r²SCAN gives Rh<sub>3</sub>V in Pm-3m, cubic (ε<sub>biax</sub> = +0.8% in the (111) plane) an electronic DOS in a window of about ±0.2 eV centered on the Fermi energy of 0.567 states/eV per atom, an average v<sub>F</sub> of 5.024 10⁵ m/s, an E(ε) − E(0) of 3.218 meV atom⁻¹ and an average in-plane normal stress (+ tensile, − compressive) of 4.792 GPa.
GGA-PBEsol gives CsF<sub>3</sub>Mg in Pm-3m, cubic a V/N of 15 Å3/atom.
r²SCAN predicts that Ga<sub>6</sub>O<sub>12</sub>SSr<sub>4</sub> in I-43m, cubic (ε<sub>biax</sub> = +1.5% in the (001) plane) has a V/N of 19 Å3/atom.
SevenNet-l3i5 (machine-learned potential) predicts that AlB<sub>4</sub>Mn<sub>3</sub> in Pmmm, orthorhombic (remark: doubtful: it relaxed to a cell whose proportions differ from the given one's by over 8%) has a V/N of 9 Å3/atom.
In the lab, unstrained BiInO3 (Pna21) shows a volume of 13.99 Å³/atom (diffraction). PET-OMAD-S (machine-learned potential) predicts that BiInO<sub>3</sub> in Pna2<sub>1</sub>, orthorhombic (under uniaxial strain of +0.8% in the [010] direction) has a V/N of 14 Å3/atom.
r²SCAN predicts that PbGe9 in I-4m2 (-0.5% biaxial strain in the (100) plane) has a c-axis length of 29.02 Å, a density ρ of 5.882 g/cm3, an average nearest-neighbor distance of 2.489 Å, a shortest center-to-vertex distance in the Pb coordination polyhedron of 2.659 Å, a distance from Pb to its farthest first-shell neighbor of 2.659 Å and a strain perpendicular to the (100) plane of 0.290 %.
GGA-PBEsol predicts that Co<sub>2</sub>Ni<sub>2</sub>RuSi<sub>10</sub> in R3m, rhombohedral has an electronic DOS in a window of about ±0.4 eV centered on the Fermi energy of 0.271 states/eV per atom.
Experiment gives unstrained OPb (Pbcm) a refractive index of 2.61 (mineral optics). HSE predicts that β-OPb (uniaxial strain ∥ [010]: +2%, transverse dimensions constant) has a lowest photon energy hν with α ≥ 10 μm⁻¹ of 3.522 eV, a reflectance (589 nm) of 17.91 %, an index of refraction n for 589 nm light of 2.467, an extinction coefficient at 589 nm of 0.000, an index of refraction n for 193 nm light of 1.889 and an extinction coefficient at 193 nm of 1.435.